Calculated properties

AgBSe2 in Cc, at 4 GPa; r2SCAN (remark: without LO-TO splitting); highest optical phonon frequency at Γ 823 cm-1
InTaO$_{4}$ (indium orthotantalate) in C2/m, -0.75% [010] uniaxial strain; r2SCAN (remark: without LO-TO splitting); highest optical phonon frequency at Γ 911 cm-1; vs expt.: unstrained InTaO4 (P2/c): highest zone-centre phonon 829 cm⁻¹ (powder, Raman scattering)
LiSr2BiO in P4/mmm; SG4 (remark: without LO-TO splitting); highest optical phonon frequency at Γ 275 cm-1
In$_{3}$GaB$_{2}$Sb$_{6}$ in P3m1; PBEsol (remark: without LO-TO splitting); highest optical phonon frequency at Γ 561 cm-1
Ni-Sn compound NiSn in Pmmn; PET-MAD-S 1.6 (machine-learned potential) (remark: without LO-TO splitting); highest optical phonon frequency at Γ 236 cm-1
β-gallium(II) selenide, biaxially strained by +2% in the (10$\bar{1}$0) plane; PET-OMat-S+D3(BJ) (machine-learned potential) (remark: without LO-TO splitting); highest optical phonon frequency at Γ 295 cm-1; vs expt.: unstrained GaSe (hexagonal layered (beta), P63/mmc): highest zone-centre phonon 306.4 cm⁻¹ (single crystal, Raman scattering)
ScTiCu$_{4}$SiAl in P4/mmm; PBEsol (remark: without LO-TO splitting); highest optical phonon frequency at Γ 326 cm-1
RuPtP (ruthenium platinum phosphide) in F$\bar{4}$3m; PET-OMAD-S (machine-learned potential) (remark: without LO-TO splitting); highest optical phonon frequency at Γ 326 cm-1
Nb3W2Mo in P2/m; PBEsol (remark: without LO-TO splitting); highest optical phonon frequency at Γ 249 cm-1
AgZn2InSe4 in I-42m; r2SCAN (remark: without LO-TO splitting); highest optical phonon frequency at Γ 221 cm-1
Na2UO4 in I4/mmm; PBEsol (remark: without LO-TO splitting); highest optical phonon frequency at Γ 729 cm-1
ZrFe$_{5}$O$_{3}$ (zirconium iron oxide) in P31m; SevenNet-0 (machine-learned potential) (remark: without LO-TO splitting); highest optical phonon frequency at Γ 676 cm-1
Mg$_{2}$GeSe$_{4}$ in Fd$\bar{3}$m; BLYP (remark: without LO-TO splitting); highest optical phonon frequency at Γ 269 cm-1
Li3Lu2ScSe6 in P-31m; PBEsol (remark: without LO-TO splitting); highest optical phonon frequency at Γ 342 cm-1
MoFe$_{3}$Si$_{2}$ (molybdenum iron silicide) in P4/mmm, -0.8% [001] uniaxial strain; MACE-MPA-0 (machine-learned potential) (remark: without LO-TO splitting); highest optical phonon frequency at Γ 326 cm-1
NaPVO$_{4}$ in I$\bar{4}$, cell parameters taken from NaBVO$_{4}$; r2SCAN (remark: without LO-TO splitting); highest optical phonon frequency at Γ 1082 cm-1